Fe7Ni [Pmmm] was studied in PBEsol, where its lattice constant a equals 2.805 Å, its lattice constant b equals 3.953 Å, its lattice constant c equals 7.920 Å, its density equals 8.502 g/cm³, its mean distance to the nearest neighbour equals 2.417 Å and its shortest distance from Ni to its first shell of neighbours equals 2.424 Å.
Within PBEsol, Na<sub>3</sub>BrI<sub>2</sub> [Cm] (Imm2 order) is found to have a lattice constant a of 8.365 Å, a lattice constant b of 14.65 Å, a lattice constant c of 4.862 Å, a density of 2.756 g/cm³ and a mean distance to the nearest neighbour of 2.901 Å.
Within PBEsol, CoPt2Pd2 [I4/mmm] (at 10 GPa) is found to have a lattice constant a of 2.673 Å, a lattice constant c of 18.83 Å, a density of 16.34 g/cm³, a mean distance to the nearest neighbour of 2.608 Å, a shortest distance from Co to its first shell of neighbours of 2.565 Å and a longest distance from Co to its first shell of neighbours of 2.673 Å.
TaW<sub>7</sub> [C2/m] (-1.6% uniaxial strain along [100]) was studied in r²SCAN, where its lattice constant a equals 5.422 Å, its lattice constant b equals 9.047 Å, its lattice constant c equals 5.300 Å, its density equals 19.02 g/cm³, its mean distance to the nearest neighbour equals 2.710 Å and its shortest distance from W to its first shell of neighbours equals 2.707 Å.
Within HSE06, Cs<sub>4</sub>RbCuSb<sub>2</sub> [R-3m] (+2% uniaxial strain along [1-100]) is found to have a lattice constant a of 6.555 Å, a lattice constant c of 29.67 Å, a density of 4.250 g/cm³, a mean distance to the nearest neighbour of 3.360 Å, a shortest distance from Sb to its first shell of neighbours of 2.521 Å and a longest distance from Sb to its first shell of neighbours of 2.521 Å.
Within r²SCAN, Pd<sub>2</sub>Au<sub>3</sub>AgIn<sub>3</sub> [P-62m] is found to have a lattice constant a of 7.917 Å, a lattice constant c of 3.014 Å, a density of 12.75 g/cm³, a mean distance to the nearest neighbour of 2.831 Å, a shortest distance from Ag to its first shell of neighbours of 2.795 Å and a longest distance from Ag to its first shell of neighbours of 3.014 Å.
Within r²SCAN, Zr<sub>8</sub>In<sub>4</sub>Cd<sub>3</sub>Ga [I4/mmm] (-0.5% uniaxial strain along [001]) is found to have a lattice constant a of 6.293 Å, a lattice constant c of 17.19 Å, a density of 7.784 g/cm³, a mean distance to the nearest neighbour of 3.066 Å, a shortest distance from In to its first shell of neighbours of 3.124 Å and a longest distance from In to its first shell of neighbours of 3.147 Å.
MnFeZrGe2 [I-4m2] (at 6 GPa) was studied in PBEsol, where its lattice constant a equals 3.706 Å, its lattice constant c equals 10.44 Å, its density equals 8.041 g/cm³, its mean distance to the nearest neighbour equals 2.441 Å, its shortest distance from Mn to its first shell of neighbours equals 2.331 Å and its longest distance from Mn to its first shell of neighbours equals 2.621 Å.
Within PBEsol, PdAuAgSn<sub>2</sub> [P3m1] is found to have a lattice constant a of 4.515 Å, a lattice constant c of 5.693 Å, a density of 10.72 g/cm³ and a mean distance to the nearest neighbour of 2.732 Å.
Hf<sub>4</sub>Mn<sub>2</sub>Fe<sub>3</sub>Co<sub>3</sub> [P-1] was studied in PBEsol, where its lattice constant a equals 4.849 Å, its lattice constant b equals 4.874 Å, its lattice constant c equals 8.263 Å, its density equals 12.11 g/cm³ and its mean distance to the nearest neighbour equals 2.527 Å.
NiAl<sub>4</sub> [I4/m] was studied in r²SCAN, where its lattice constant a equals 6.099 Å, its lattice constant c equals 3.832 Å, its density equals 3.882 g/cm³, its mean distance to the nearest neighbour equals 2.669 Å, its shortest distance from Al to its first shell of neighbours equals 2.659 Å and its longest distance from Al to its first shell of neighbours equals 2.806 Å.
Within r²SCAN, Ba2TlPCl2 [P-6m2] is found to have a lattice constant a of 4.498 Å, a lattice constant c of 11.94 Å, a density of 4.613 g/cm³, a mean distance to the nearest neighbour of 3.214 Å, a shortest distance from P to its first shell of neighbours of 3.161 Å and a longest distance from P to its first shell of neighbours of 3.161 Å.
ordered CaAl<sub>0.5</sub>Ga<sub>0.5</sub>N [P4mm] was studied in r²SCAN, where its lattice constant a equals 3.550 Å, its lattice constant c equals 7.580 Å, its density equals 3.562 g/cm³ and its mean distance to the nearest neighbour equals 2.028 Å.
CeYAg<sub>4</sub>In<sub>2</sub> [P4/mmm] was studied in PBEsol, where its lattice constant a equals 4.901 Å, its lattice constant c equals 6.959 Å, its density equals 8.840 g/cm³ and its mean distance to the nearest neighbour equals 2.992 Å.
Within PBEsol, Fe<sub>7</sub>Ni<sub>2</sub> [P-3m1] (+1.2% biaxial strain in the (0001) plane) is found to have a lattice constant a of 4.029 Å, a lattice constant c of 7.225 Å, a density of 8.312 g/cm³, a mean distance to the nearest neighbour of 2.402 Å, a shortest distance from Ni to its first shell of neighbours of 2.406 Å and a longest distance from Ni to its first shell of neighbours of 2.463 Å.
Within PBEsol, Pt<sub>2</sub>NiAgCo<sub>8</sub> [P2/m] is found to have a lattice constant a of 5.153 Å, a lattice constant b of 3.562 Å, a lattice constant c of 8.149 Å, a density of 12.01 g/cm³, a mean distance to the nearest neighbour of 2.457 Å and a β of the conventional cell of 108.1 °.
Sc<sub>4</sub>SiSe<sub>2</sub>S [Fmmm] was studied in r²SCAN, where its lattice constant a equals 7.629 Å, its lattice constant b equals 7.636 Å, its lattice constant c equals 10.86 Å, its density equals 4.177 g/cm³ and its mean distance to the nearest neighbour equals 2.676 Å.
Within HSE06, HgTa<sub>2</sub>O<sub>6</sub> [P4<sub>2</sub>/mnm] (-1.5% biaxial strain in the (001) plane) is found to have a lattice constant a of 4.821 Å, a lattice constant c of 9.707 Å, a density of 9.692 g/cm³, a mean distance to the nearest neighbour of 1.994 Å, a shortest distance from Ta to its first shell of neighbours of 1.947 Å and a longest distance from Ta to its first shell of neighbours of 2.025 Å.
In the lab, HfSe3 (P21/m) shows a = 5.379 Å (295 K, powder X-ray diffraction, on the paper's own axes). Within r2SCAN+D3(BJ), HfSe3 [P21/m] (-2% biaxial strain in the (001) plane) is found to have a lattice constant a of 5.284 Å, a lattice constant b of 3.642 Å, a lattice constant c of 9.525 Å, a density of 7.591 g/cm³, a mean distance to the nearest neighbour of 2.526 Å and a shortest distance from Hf to its first shell of neighbours of 2.693 Å.
In the lab, unstrained ZnSnAs2 (I-42d) shows a density of 5.53 g/cm³ (298 K, pycnometry). In the lab, unstrained ZnSnAs2 (chalcopyrite, I-42d) shows a = 5.851, c = 11.704 Å (298 K). chalcopyrite ZnSnAs<sub>2</sub> (+1.6% uniaxial strain along [110]) was studied in HSE06, where its lattice constant a equals 5.927 Å, its lattice constant c equals 11.69 Å, its density equals 5.401 g/cm³, its mean distance to the nearest neighbour equals 2.518 Å, its shortest distance from Zn to its first shell of neighbours equals 2.485 Å and its longest distance from Zn to its first shell of neighbours equals 2.499 Å.
Within HSE06+D3, C<sub>4</sub>H<sub>12</sub>Br<sub>4</sub>FeAs [F-43m] is found to have a lattice constant a of 11.17 Å, a density of 2.435 g/cm³, a mean distance to the nearest neighbour of 1.411 Å, a shortest distance from Br to its first shell of neighbours of 2.344 Å and a longest distance from Br to its first shell of neighbours of 2.344 Å.
CO<sub>2</sub> [Pbcn] was studied in HSE06+D3 (remark: doubtful: two programs disagree under rVV10), where its lattice constant a equals 4.879 Å and its lattice constant b equals 6.440 Å.
Within r²SCAN, Ca<sub>2</sub>ZrSnS<sub>6</sub> [P2<sub>1</sub>/c] (-0.8% biaxial strain in the (001) plane) is found to have a lattice constant a of 6.532 Å, a lattice constant b of 6.979 Å, a lattice constant c of 11.61 Å, a density of 3.636 g/cm³, a mean distance to the nearest neighbour of 2.596 Å and a shortest distance from Zr to its first shell of neighbours of 2.536 Å.
Within r2SCAN+D3(BJ), HfTa<sub>2</sub>Pt<sub>2</sub>S<sub>10</sub> [C2/m] (at 3 GPa) is found to have a lattice constant a of 12.55 Å, a lattice constant b of 3.451 Å, a lattice constant c of 13.05 Å, a density of 7.378 g/cm³, a mean distance to the nearest neighbour of 2.399 Å and a shortest distance from Ta to its first shell of neighbours of 2.396 Å.